Computed values

RuBiF6 [R-3, No. 148] / HSE06 / calculated E_gap 2.65 eV
iridium(III) sulfide (Ir2S3) [Pbcn, No. 60], (1 0 0)-oriented surface / r2SCAN / surface energy per unit area 1.05 J m-2
Pd2Ni2Ag6LiNaO12 [R3, No. 146], temperature: 600, bands: hse06, doping: 19 / Boltzmann transport at a constant relaxation time (r2SCAN's bands fitted to HSE06's, with spin-orbit coupling) / n-type Seebeck coefficient S (10¹⁹ cm⁻³, 600 K, CRTA) -508 μV K⁻¹ / transport effective mass at an electron density of 10¹⁹ cm⁻³ and 600 K 1.15 m_e / Fermi surface complexity factor at an electron concentration of 10¹⁹ cm⁻³ and 600 K 3.4 / doping-optimized n-type power factor at 600 K for a 10 fs scattering time 37.8 μW/(cm K²) / best-axis power factor S²σ at optimal electron doping at 600 K for a relaxation time of 10 fs 51.4 μW/(cm K²) / peak σS² along the most favorable axis relative to σS² along the least favorable axis at equal n-type doping (600 K) 4.7
WYO4 [Cmmm, No. 65] / r2SCAN+U / minimum optical vibrational frequency 60 cm⁻¹
Zn9Cd3Tl8Te16 [P1, No. 1] / r2SCAN / incompressibility 31 GPa
ScYTe2Se2 [P-1, No. 2] / r2SCAN / G-modulus 23 GPa / Young modulus 59 GPa
lead perrhenate (PbRe2O8) [P-3, No. 147] / r2SCAN / heat of formation -1.74 eV atom⁻¹
BaW6Br3Cl11 [P1] / r2SCAN / magnetic moment per atom 0.00 μ_B/atom
TiScTe [Pnma, No. 62] / r2SCAN+rVV10 / crystallographic density D_x 5.97 g/cm3 / cohesive energy per atom 4.68 eV atom⁻¹ / density of states at the Fermi level 0.585 per eV per atom
Pt3Ge2Sb [P21, No. 4] / r2SCAN / volume per atom 18.4 Å^3/atom
NbTiAlO6 [P42nm, No. 102] / HSE06 / heat of formation -2.98 eV atom⁻¹
kesterite Cu2ZnSiS4 [I-4] / an optimally tuned hybrid (PBE-based) / optimally tuned short-range exact-exchange fraction 25.4 % / quadratic spread of the Wannier function used to tune the functional 3.65 Å²
AuO [C2/c] / r2SCAN / heat of formation -0.12 eV atom⁻¹
Ta6InSb [Pm-3], (110) surface / r2SCAN / surface energy per unit area 2.15 J m-2
chalcopyrite magnesium silicon nitride, temperature: 300 / Boltzmann equation in r2SCAN+rVV10 / directionally averaged lattice thermal conductivity κ_L at room temperature from the r2SCAN phonon BTE 64.50 W/(m·K) / lattice thermal conductivity along the least conductive direction at room temperature (dispersion-corrected r2SCAN) 59.4 W/(m·K) / highest-to-lowest directional ratio of lattice thermal conductivity κ_l at room temperature obtained by solving the BTE with r2SCAN force constants 1.13 / average relative linewidth ⟨Γ/ω⟩ at room temperature from the r2SCAN phonon Boltzmann equation 0.36 % / off-diagonal share of the lattice thermal conductivity at room temperature from r2SCAN Boltzmann transport 0.53 % [measured: MgSiN2 (Pna21): thermal conductivity 23 W/(m K) (polycrystal, 300 K)]
NbFe3Sr3Si2O14 [P321, No. 150] / r2SCAN+U / calculated E_gap 2.98 eV